{"compound": "Cu2BiNaF8", "space_group": "I422, #97", "method": "r2SCAN", "density [g/cm³]": 5.53, "energy above competing phases [meV/atom]": -11, "cohesive energy [eV/atom]": 3.82}
{"compound": "GeNCl", "space_group": "Pca21, #29", "method": "r2SCAN+D4", "density [g/cm³]": 3.43, "energy above competing phases [meV/atom]": -6}
{"compound": "K2AuBr4", "space_group": "P2/m", "method": "r2SCAN+rVV10", "density [g/cm³]": 4.25, "energy above competing phases [meV/atom]": 59, "cohesive energy [eV/atom]": 2.83}
{"compound": "NiZrSb", "space_group": "Pnma, #62", "method": "PBE", "net magnetic moment [μB per atom]": 0.00}
{"compound": "AgF2", "space_group": "Cmce", "system": "bands: r2scan", "method": "constrained RPA (on r2SCAN's bands without spin)", "repulsion U in the frontier d bands by constrained RPA [eV]": 3.1, "ratio U/W of the frontier d bands by constrained RPA": 1.77, "ratio of the cost of moving an electron between two ions to its orbitals' spread by hopping": 1.84}
{"compound": "TiVRe2", "space_group": "Fm-3m", "method": "r2SCAN", "volume [Å³ per atom]": 14.3}
{"compound": "KTi4C2O3", "space_group": "R-3m", "method": "r2SCAN", "density [g/cm³]": 4.61, "energy above competing phases [meV/atom]": 18, "cohesive energy [eV/atom]": 6.38, "states at Fermi level [per eV per atom]": 0.33}
{"compound": "FeTcF6", "space_group": "R-3", "method": "r2SCAN", "bulk modulus [GPa]": 27}
{"compound": "iron germanium sulfide", "space_group": "I-42m, #121", "system": "transition: Néel", "method": "r2SCAN fit to orders, Monte Carlo", "Néel temperature by the fit to orders [K]": 447}
{"compound": "dibarium ferrite", "space_group": "Pbam, #55", "method": "r2SCAN+U", "formation energy [eV per atom]": -2.35}
{"compound": "orthorhombic AgCsCl2", "method": "r2SCAN+rVV10", "volume [Å³ per atom]": 29.0, "measured": "volume 29.84 Å³/atom (diffraction)"}
{"compound": "Mn3TlO6", "space_group": "C2/m, #12", "method": "r2SCAN+rVV10", "density [g/cm³]": 5.46, "energy above competing phases [meV/atom]": 47, "cohesive energy [eV/atom]": 4.86}
{"compound": "ilmenite-type manganese metastannate", "method": "r2SCAN+rVV10", "net magnetic moment [μB per atom]": 0.00}
{"compound": "LiBePO4", "space_group": "Pc", "method": "G₀W₀@r2SCAN, before the exciton", "calculated band gap by G0W0, before the exciton [eV]": 10.18}
{"compound": "NaAlBF7", "space_group": "R3, #146", "method": "r2SCAN", "net magnetic moment [μB per atom]": 0.00}
{"compound": "TlErS2", "space_group": "R-3m", "method": "HSE06", "remark": "4f levels left out", "calculated least direct gap [eV]": 3.25}
{"compound": "CsYCdSe3", "space_group": "Cmcm", "method": "mBJ", "calculated band gap in mBJ [eV]": 3.04, "measured": "optical gap 2.54 eV (for light along the 11.1 Å axis, at an unstated temperature, by optical absorption, on a single crystal)"}
{"compound": "beta′-ZnAu", "method": "PBE", "net magnetic moment [μB per atom]": 0.00}
{"compound": "Sr2ScTaO6", "space_group": "C2/m", "method": "HSE06", "volume [Å³ per atom]": 13.1}
{"compound": "ReNF", "space_group": "P21/c", "method": "PBE", "volume [Å³ per atom]": 11.6}
{"compound": "Al2ZnSiP4", "space_group": "Pc, #7", "method": "HSE06", "calculated least direct gap [eV]": 2.26}
{"compound": "Co2ThSm4B6", "space_group": "R-3m, #166", "method": "r2SCAN", "bulk modulus [GPa]": 104}
{"compound": "BeHfSi", "space_group": "P63/mmc, #194", "method": "PBE", "volume [Å³ per atom]": 14.2}
{"compound": "ReCr5Si2", "space_group": "P-4m2, #115", "method": "r2SCAN", "shear modulus [GPa]": 148, "Young's modulus [GPa]": 348}